[r2SCAN, for the best-conducting or the mean polarisation] intermetallic SrMgIn₈ [#83]: energy of the lowest plasmon for the best-conducting or the mean polarisation = 11.11 eV
[r2SCAN, from the optical spectrum] hexagonal rhenium diboride: plasma energy of the free electrons = 6.19 eV
[r2SCAN] YOs2B2 [Fddd]: density = 11.21 g/cm³, cohesive energy = 7.05 eV/atom, states at Fermi level = 0.304 per eV per atom
[r2SCAN+rVV10] rock salt cadmium selenide: volume = 22.6 Å³/atom; vs lab value: CdSe (P63mc): volume = 28.05 Å³/atom (diffraction)
[r2SCAN] palladium titanium sulfide (PdTi₃S₆) [#157]: energy of formation = -1.34 eV/atom
[isotropic Eliashberg theory in PBEsol] HfSb₂ (hafnium diantimonide) [#140]: superconducting temperature by isotropic Eliashberg theory = 0.0 K
[r2SCAN] intermetallic Ir₂ZnAl [#123]: energy of formation = -0.68 eV/atom
[r2SCAN] sodium lead tin fluoride (Na₂PbSnF₆) [#146]: shear modulus = 8.4 GPa, Young's modulus = 22.5 GPa
[HSE06] LaBa₂N₂H [#164]: calculated band gap = 1.61 eV
[r2SCAN] lithium manganese antimonide (LiMnSb) [#129]: hole mass in the heaviest direction = 1.63 mₑ, holes' distance to the next band at their edge = 0.00 eV, electrons' least distance to the next band, among the states near their edge = 0.00 eV, holes' least distance to the next band, among the states near their edge = 0.00 eV
[r2SCAN+rVV10] K2PtP2 [Cmcm], gap: HSE06, wavelength: 589, thickness: 500: calculated Kane energy of the transition across the least direct gap = 0.00 eV
[r2SCAN+rVV10] La3Te4 [I-43d]: volume = 32.2 Å³/atom; vs lab value: volume = 31.88 Å³/atom (diffraction)